{"formula": "tetragonal Hf2SrBa2O7", "sg": "I4/mmm", "xc": "r2SCAN meta-GGA", "number of 5p electrons per barium atom in filled states": 5.9, "centre of gravity of the occupied Ba 5p states with respect to the top of the valence band [eV]": -10.66, "number of 5d electrons per hafnium atom in filled states": 1.8, "centre of gravity of the occupied Hf 5d states with respect to the top of the valence band [eV]": -2.74, "number of 2p electrons per oxygen atom in filled states": 5.1, "centre of gravity of the occupied O 2p states with respect to the top of the valence band [eV]": -1.58}
{"formula": "fluorite-type Al2Cu", "xc": "r2SCAN meta-GGA", "remark": "metallic, and in good metals electrons carry most of the heat", "electronic thermal conductivity κe at room temperature estimated using the Wiedemann-Franz law [W m-1 K-1]": 180, "bulk modulus divided by modulus of rigidity": 1.73, "longitudinal speed of sound [km/s]": 6.79, "transverse elastic wave velocity vt [km/s]": 3.88, "mean sound velocity vm [km/s]": 4.31, "Debye temp. [K]": 512, "amorphous limit of the lattice thermal conductivity [W m-1 K-1]": 1.3, "measured": "Al2Cu (I4/mcm): Debye temperature = 402 K (single crystal, from elastic constants, pulse-echo-overlap elastic constants at 4.2 K)"}